{"compound": "rhombohedral PrRbSe2", "space_group": "R-3m, #166", "method": "PBEsol+SOC", "theoretical band gap [eV]": 0.0}
{"compound": "cubic InNiIrMg", "space_group": "F-43m, #216", "method": "DFT (LDA)", "theoretical band gap [eV]": 0.0}
{"compound": "TiRu4NiAl2", "space_group": "R-3m", "method": "optB88-vdW", "theoretical band gap [eV]": 0.0}
{"compound": "rhombohedral In2MnBa2O6", "space_group": "R-3m, #166", "method": "hybrid DFT (HSE06)", "theoretical band gap [eV]": 0.8}
{"compound": "orthorhombic BiNbTi2Zr4", "space_group": "Amm2, #38", "method": "r2SCAN+SOC", "theoretical band gap [eV]": 0.0}
{"compound": "C6H6In2I2Se4", "space_group": "P-1", "system": "at 1 GPa", "method": "HSE06+D3", "theoretical band gap [eV]": 3.4}
{"compound": "VAu2", "space_group": "Cmcm", "system": "-1.5% uniaxial strain along [100]", "method": "hybrid DFT (HSE06)", "remark": "doubtful", "theoretical band gap [eV]": 0.0}
{"compound": "monoclinic Mo2SSe3", "space_group": "Cm, #8", "system": "at 1 GPa", "method": "vdW-DF-C09", "theoretical band gap [eV]": 0.0}
{"compound": "tetragonal Sb4GaAs5", "space_group": "I-4, #82", "method": "DFT (r2SCAN)", "remark": "doubtful: the gap is so narrow that the bands may be crossed or inverted", "theoretical band gap [eV]": 0.1}
{"compound": "monoclinic ReWS2Te2", "space_group": "Cm, #8", "system": "at 6 GPa", "method": "r2SCAN+D3(BJ)-ATM", "theoretical band gap [eV]": 0.0}
{"compound": "monoclinic Ti2STe3", "space_group": "Pm, #6", "method": "optPBE-vdW", "theoretical band gap [eV]": 0.0}
{"compound": "tetragonal TiOF2", "space_group": "P4/mmm, #123", "method": "DFT (LDA)", "theoretical band gap [eV]": 2.1, "expt.": "TiOF2 (cubic, Pm-3m): band gap 2.97 eV (powder, UV-Vis diffuse reflectance)"}
{"compound": "MnReIr8", "space_group": "P4/m", "system": "spins parallel", "method": "WC", "theoretical band gap [eV]": 0.0}
{"compound": "rhombohedral GaLiO2", "space_group": "R-3m, #166", "method": "DD-r2SCANH", "theoretical band gap [eV]": 5.7, "expt.": "GaLiO2 (orthorhombic, Pna21): band gap 5.6 eV"}
{"compound": "rhombohedral Hg6PbTe7", "space_group": "R3m, #160", "method": "AM05", "remark": "doubtful: so small a gap may close between the k-points", "theoretical band gap [eV]": 0.0}
{"compound": "rhombohedral Cu4Zn2Ni", "space_group": "R3m, #160", "method": "DFT (LDA)", "theoretical band gap [eV]": 0.0}
{"compound": "tetragonal AlMg4Se5", "space_group": "I4/mmm, #139", "method": "MS0", "theoretical band gap [eV]": 0.0}
{"compound": "delafossite GaCuO2", "space_group": "R-3m, #166", "method": "DFT (r2SCAN)", "theoretical band gap [eV]": 1.3, "expt.": "band gap 2.55 eV (powder, optical absorption)"}
{"compound": "cubic HgCdBe6Te8", "space_group": "F-43m, #216", "method": "hybrid DFT (HSE06)", "theoretical band gap [eV]": 1.9}
{"compound": "orthorhombic SnMgS2", "space_group": "Pmm2, #25", "method": "hybrid DFT (HSE06)", "theoretical band gap [eV]": 0.4}
{"compound": "tetragonal Mo3Ru5", "space_group": "P4/mmm, #123", "system": "on the lattice of W5Mo3", "method": "DFT (r2SCAN)", "theoretical band gap [eV]": 0.0}
{"compound": "wurtzite CdTe", "method": "B3LYP", "theoretical band gap [eV]": 1.7, "expt.": "CdTe (P63mc): band gap 1.47 eV (film, UV-Vis absorption)"}
{"compound": "tetragonal In", "space_group": "I4/mmm, #139", "system": "+3% uniaxial strain along [001], other dimensions held", "method": "hybrid DFT (HSE06)", "theoretical band gap [eV]": 0.0, "expt.": "unstrained In (I4/mmm): band gap 0 eV (a metal, no gap)"}
{"compound": "WPO5", "space_group": "C2/c", "method": "optPBE-vdW", "theoretical band gap [eV]": 0.0}